Calculated properties

[r2SCAN] KPdP (P4/mmm): atomic volume = 33 Å³/atom
[RPBE against the same mixture] fluorite-type CuAl2 (Fm-3m), compare: mixture: energy above the competing-phase mixture (RPBE) = -47 meV atom⁻¹
[r2SCAN] KBr2Cl (P4/mmm): electronic contribution to the dielectric constant = 3.53
[HSE06] CsCuHfSe₃ (Cmcm): calculated minimum direct energy gap = 1.14 eV; vs lab value: band gap 1.2 eV (powder, diffuse reflectance)
[r²SCAN+rVV10] Hf2TeI2 (R-3m): mass per unit volume = 8.92 g/cm^3, energy above the convex hull of competing phases = 211 meV atom⁻¹, E_coh = 4.43 eV atom⁻¹
[r2SCAN] Mg2MnSbN (P4/mmm): electron density-of-states effective mass = 0.62 m_0, smallest principal value of the conduction-band effective mass tensor = 0.23 m_0, m*e along the heaviest axis = 2.91 m_0, energy separation to the next conduction band at the CBM = 0.41 eV, hole density-of-states effective mass = 0.84 m_0, hole effective mass in the lightest direction = 0.41 m_0
[PBEsol, Reuss's bound at 300 K] ZrGeSb (P4/nmm): bulk modulus in the Reuss approximation at 300 K calculated with the PBEsol functional = 104.7 GPa
[HSE06] Cs₃AgCl₂ (P4/mmm): calculated bandgap energy = 1.2 eV